## L21 Co2GaTa(110), d_slab = 6.2 Å
GGA-PBEsol results
surface formation energy: 2.27 J m⁻²

## Pt9Sn2Sb in P4/mmm, neutral Sn interstitial, 24-atom cell, from the pure elements
r²SCAN results
remark: doubtful
formation energy: 8.12 eV

## wurtzite AlAs
r²SCAN results
absorption edge at α = 10 μm⁻¹: 3.341 eV
reflectivity R(λ = 589 nm): 27.51 %
n(589 nm): 3.206
extinction coefficient κ (λ = 589 nm): 0.000
n(193 nm): 1.490
extinction coefficient κ (λ = 193 nm): 2.888
measured: AlAs (zincblende, F-43m): refractive index 3.3 (at 500 nm)

## Al5Ga in P-6m2, #187, Cu atom occupying a Ga lattice site (CuGa), on 1 of 4 sublattice sites
HSE results
remark: doubtful: it includes the strain energy of another functional's geometry
energy of substitution: -0.04 eV

## BaSrSI2 in P1
PET-OMAD-S+D3(BJ) (machine-learned potential) results
formation energy: -2.13 eV/atom

## S3Sc2 in Fddd, #70, Ge atom occupying a S lattice site (GeS) (site 2 of 2), on 1 of 24 sublattice sites
GGA-PBEsol results
net spin magnetic moment per cell: 1.966 μB
highest spin magnetic moment among all atomic sites: 0.582 μB

## La2Sn2Sr in P4/mbm, #127, In atom occupying a Sn lattice site (InSn), on 1 of 12 sublattice sites
r2SCAN+rVV10 results
N(E) within ~0.4 eV of E_F: 0.695 states/eV per atom

## CaPtF6 in R-3
HSE results
theoretical largest energy gap near the Fermi level: 4.933 eV
theoretical E_LUMO − E_HOMO: 4.933 eV

## AuIn3Sr2(010) in Cm, #8, d_slab = 7.3 Å
HSE12 results
remark: doubtful: it includes the strain energy of another functional's geometry
surface formation energy: 0.77 J m⁻²

## BaZnOS in Pca21, (100) surface, 12.5 Å film
HSEsol results
remark: doubtful: differences from other cells or methods may come from unequal k-meshes, smearings or other settings
theoretical bandgap energy: 3.09 eV
measured: bulk BaZnOS (orthorhombic): band gap 3.9 eV

## AuCu4Hf in F-43m, #216, neutral Au vacancy (VAu), 24-atom host supercell
r2SCAN+rVV10 results
N(E) within ~0.4 eV of E_F: 0.437 states/eV per atom

## ilmenite NiO3Ti in R-3, #148, Sc atom occupying a Ni lattice site (ScNi), on 1 of 8 sublattice sites
r²SCAN results
remark: not the ground state
net spin magnetic moment per cell: 13 μB
highest spin magnetic moment among all atomic sites: 1.632 μB

## In2NTi6 in P-3m1, #164
GGA-PBEsol results
minimum optical phonon frequency ω_min at the Γ point (imaginary modes negative): 84.51 cm-1

## AgAlZr in P6_3/mmc, #194, Zn atom occupying an Al lattice site (ZnAl), on 1 of 12 sublattice sites
MACE-MPA-0 (machine-learned potential) results
energy of substitution: 0.37 eV

## CaGePt in P31m, #157, neutral Ca-on-Pt antisite (CaPt) (next to 6 Ca and 3 Ge), 27-atom host supercell
r2SCAN+SOC results
N(E) within ~0.4 eV of E_F: 0.395 states/eV per atom

## ordered Cd0.75Hg0.25Te(11-20) in P3m1, #156, d_slab = 4.6 Å
PET-OMAD-S+D3(BJ) (machine-learned potential) results
surface formation energy: 0.40 J m⁻²

## Zr2Nb2CN in P4mm
MS-B86bl results
remark: doubtful: it includes the strain energy of another functional's geometry
formation energy: -0.60 eV/atom

## orthorhombic NiSe2
r²SCAN results
lattice parameter a: 4.892 Å
length of lattice vector b: 6.000 Å
c-axis lattice parameter: 3.652 Å
volumetric mass density: 6.712 g cm⁻³
avg. NN distance r_NN: 2.439 Å
shortest nearest-neighbor distance: 2.439 Å
measured: a = 4.89, b = 5.96, c = 3.67 Å (X-ray powder diffraction, on the paper's own axes), density 6.73 g/cm³ (marcasite, from X-ray cell)

## CuIn2AsSe2 in I-4m2, (100) surface, 6.3 Å film
GGA-PBEsol results
surface formation energy: 0.53 J m⁻²

## CuIr5MoW5 in Pm, #6, vanadium atom occupying a W lattice site (site 5 of 5), on 1 of 10 sublattice sites
MS0 results
remark: doubtful: it includes the strain energy of another functional's geometry
energy of substitution: -0.51 eV

## AlInS3 in Cmc2_1, #36
DFT-LDA results
electron band mass: 0.28 mₑ

## Hg3Zn2SeTe4 in Imm2
Stillinger-Weber (force field) results
cell volume per atom: 30.3 Å³ per atom

## NbAu2 in P6/mmm, (11-20) surface, 4.6 Å film
r2SCAN+SOC results
N(E) within ~0.2 eV of E_F: 1.248 states/eV per atom

## half-Heusler GeIrNb in F-43m, #216, neutral Ge vacancy (VGe), 48-atom supercell, referenced to the pure elements
r2SCAN+D3(BJ) results
formation energy: 5.27 eV